DFT results

[DFT-r2SCAN] Mn2VSi (space group Fm-3m): formation energy = -0.40 eV per atom
[DFT-r2SCAN] NaO6OsSrTc (space group R3): bulk modulus = 185 GPa
[DFT-r2SCAN] CaSe3Zr (space group P21/m): density = 4.38 g/cm³, cohesive energy = 4.90 eV/atom
[the RPA on formation and cohesion (on r²SCAN's orbitals)] Ti3SiC2 (space group P63/mmc): cohesive energy by the RPA = 6.27 eV per atom
[r²SCAN+rVV10] HfO6Sn2Zr (space group Pc): volume = 15.4 Å³ per atom
[DFT-r2SCAN] CSiTi2 MAX phase, (10-10)-oriented surface: surface energy = 1.93 J/m²
[r²SCAN+rVV10] ClCuHgP (space group I41/amd): volume = 26.8 Å³ per atom
[r²SCAN+rVV10] CdHg2STe2 (space group Cmc21), (110)-oriented surface: surface energy = 0.28 J/m²
[DFT-r2SCAN] GeO5Ru2 (space group P-1), non-spin-polarized: density = 6.65 g/cm³, cohesive energy = 4.99 eV/atom
[DFT-r2SCAN] Ge3Pt (space group R-3m): formation energy = -0.16 eV per atom
[DFT-r2SCAN] Hf3O5 (space group C2): formation energy = -3.52 eV per atom
[DFT-r2SCAN] Ba3Nb4O15Rh (space group P4/mbm), (100)-oriented surface: surface energy = 1.03 J/m²
[DFT-r2SCAN] B3Co3Mn2V (space group Pmma): theoretical band gap = 0.00 eV
[r²SCAN+U] F6LaMn (space group P-1): largest atomic moment = 3.25 μB, magnetisation = 0.00 T, lead of parallel spins over the best other order = -16 meV per magnetic atom
[DFT-r2SCAN] Gd2Si2O7 (space group Pnma): density = 5.51 g/cm³, energy above competing phases = -22 meV/atom, cohesive energy = 6.83 eV/atom; vs measured: Gd2Si2O7 (phase not stated): density = 5.34 g/cm³
[DFT-r2SCAN] Li3ScP2 (space group Ia-3), no spin: formation energy = -1.07 eV per atom
[DFT-r2SCAN] Si5Sr3Tm2 (space group P21/m): formation energy = -0.66 eV per atom
[r²SCAN+rVV10] BrIMg (space group P3m1): formation energy = -1.44 eV per atom
[rev-vdW-DF2] PdS3Si (space group Cmmm): density = 3.67 g/cm³, energy above competing phases = 16 meV/atom
[DFT-r2SCAN] B2Pt3 (space group R-3c): volume = 12.3 Å³ per atom
[DFT-r2SCAN] N6Ta3Y (space group C2/m): density = 8.56 g/cm³, energy above competing phases = 112 meV/atom, cohesive energy = 7.00 eV/atom
[r²SCAN+U] Ge2MoO6 (space group I41md): magnetic moment = 0.00 μB per atom
[DFT-r2SCAN] CuIn3Si2 (space group P-1): volume = 21.9 Å³ per atom
[r²SCAN+rVV10] BiSb (space group C2/m): formation energy = 0.03 eV per atom
[DFT-r2SCAN] N5PrWZn3 (space group P1): formation energy = -0.59 eV per atom
[DFT-r2SCAN] CIn2 (space group P2/m): volume = 21.3 Å³ per atom
[DFT-r2SCAN] Fe6Sn (space group R-3m): density = 8.31 g/cm³, energy above competing phases = 43 meV/atom, cohesive energy = 4.42 eV/atom, states at Fermi level = 0.46 per eV per atom
[r²SCAN+rVV10] As3Sc4 (space group Pnma) (remark: the magnetic order is undecided): largest atomic moment = 0.27 μB, magnetisation = 0.11 T, size of the spin polarisation at Fermi level = 9 %, lead of parallel spins over the best other order = 0.0 meV per magnetic atom
[DFT-HSE06] CrO4V (space group Cc): volume = 10.1 Å³ per atom; vs measured: CrO4V (Cmcm): volume = 11.38 Å³/atom (diffraction)
[r²SCAN+U] Fe2F5 (space group P-1): bulk modulus = 44 GPa
[DFT-r2SCAN] SiP2O7 (space group R-3): volume = 11.6 Å³ per atom; vs measured: SiP2O7 (P21/c): volume = 11.01 Å³/atom (diffraction)
[DFT-r2SCAN] SiW5 (space group P4/mmm): magnetic moment = 0.00 μB per atom